First-principles data

DFT (PBEsol) gives a sheet of ordered In0.5Al0.5Se an average distance from each atom to its closest neighbor of 2.551 Å, a thickness excluding van der Waals radii of 3.437 Å, an a-axis lattice constant of 3.863 Å, a b lattice parameter of 10.53 Å and an average distance between Al and its 4 nearest neighbours of 2.516 Å.
MACE-MPA-0 (machine-learned potential) predicts that ordered PbGe0.5Si0.5O4 (space group Pmmm, orthorhombic) has a frequency of the highest optical mode at Γ in the computed cell of 722.5 cm-1.
HSE06 hybrid DFT gives the (0 1 0) surface plane of BaPSe3 (space group P2_1/c, monoclinic) (8.1 Å film) (remark: doubtful: the step to a band edge, which was taken from another method's bands, may not hold here) an E_vac − E_VBM of 4.59 eV.
DFT (PBEsol) predicts that the (100) surface of RuIr2Si6 (space group I4/mmm) (7.9 Å film) has a γ_surf of 1.46 J/m2.
DFT (PBE) predicts that GaAl5N5P (space group P3m1) has a DOS near EF (about ±0.4 eV) of 0.082 states/eV per atom.
DFT (PBEsol) predicts that a (110) film of NiAl (about 14 Å thick, with Ti for the outermost Al) has a DOS near EF (about ±0.2 eV) of 0.556 states/eV per atom.
DFT-LDA gives the (010) surface of MoW5 (space group Cmmm) (20.2 Å film) a DOS near EF (about ±0.2 eV) of 0.594 states/eV per atom.
HSE06 hybrid DFT predicts that ordered Hf0.5Ti0.5O2 (space group P2_1, monoclinic) has a calculated largest spacing between adjacent energy levels near the Fermi level of 4.367 eV and a calculated energy gap between occupied and unoccupied states of 4.367 eV. In experiments on Hf0.5Ti0.5O2 (orthorhombic, Pbcn), the optical gap is 3.42 eV (nanostructure, nanocrystalline sputtered film, allowed indirect transition, optical transmission).
DFT (PBEsol) predicts that Cu3Rh (space group Pm-3m) has a formation enthalpy of 0.06 eV atom⁻¹.
DFT (PBEsol) gives a neutral germanium vacancy defect in ZrGeO4 (space group Cmmm, orthorhombic) (24-atom cell) an average nearest-neighbor outward relaxation at the defect site of 0.301 Å and a maximum change in position of a host atom of 0.712 Å.
r2SCAN+rVV10 gives SrPd3Pt2 (space group Cmmm, orthorhombic) (remark: doubtful: it includes the strain energy of another functional's geometry) a formation enthalpy of -0.49 eV atom⁻¹.
PET-OMAD-S (machine-learned potential) gives SnSi2CGe2 (space group Imm2, orthorhombic) a formation enthalpy of 0.18 eV atom⁻¹.
DFT-LDA predicts that the (1 1 0) surface plane of MgCO3 (space group Pnma, orthorhombic) (4.7 Å film) has a conduction band minimum below the vacuum level of 2.86 eV.
DFT (PBEsol) gives a neutral interstitial hydrogen atom in Sc7Cl10 (space group C2/m, monoclinic) (51-atom cell) a DOS near EF (about ±0.4 eV) of 0.542 states/eV per atom.
DFT (PBEsol) gives ordered LiFeP0.5As0.5 (space group Cmm2, orthorhombic) (under +1% of biaxial strain in the (110) plane) a DOS near EF (about ±0.4 eV) of 0.539 states/eV per atom.
DFT (PBEsol) gives ordered In0.5Ga0.5S0.5Te0.5 (space group Pmn2_1, orthorhombic) an average electron effective mass of 0.24 m₀.
GLLB-SC gives a (110) film of ZnTe (about 9 Å thick, with Se for the outermost Te) a calculated Eg^dir of 2.260 eV.
optB88-vdW predicts that a neutral interstitial lithium atom in In2GaSb3 (space group P3m1, trigonal) (24-atom cell) has a DOS near EF (about ±0.4 eV) of 0.126 states/eV per atom.
revTPSS predicts that the (100) surface of TiNiGe (space group Pnma) (12.2 Å film) has a work function φ of 2.76 eV.
r2SCAN+rVV10 gives a sheet of graphite (C) (space group P6_3/mmc, hexagonal) (1 layer) a work function φ of 4.26 eV. When C (graphene, P63/mmc) is measured, the work function is 4.31 eV (monolayer, film, 300 K, scanning Kelvin probe microscopy with gold-calibrated tip).
HSE06@PBE predicts that the (100) surface of GeSiO4 (space group Pmn21) (7.0 Å film) has a calculated Eg of 2.84 eV.
DFT (PBE) gives the (11-20) surface plane of Si3GeSn2 (space group P3m1, trigonal) (4.2 Å film, hydrogen-capped) a surface formation energy with respect to the bulk and H2 molecules of 0.207 J/m2.
rigid-ion Morse (force field) gives the (10-10) surface plane of Mg5ZnO6 (space group P31m, trigonal) (5.0 Å film) a γ_surf of 1.28 J/m2.
DFT (PBEsol) predicts that the (1 1 0) surface plane of ordered Ta2Se0.5S0.5 (space group P4mm, tetragonal) (9.4 Å film) has a work function φ of 4.12 eV.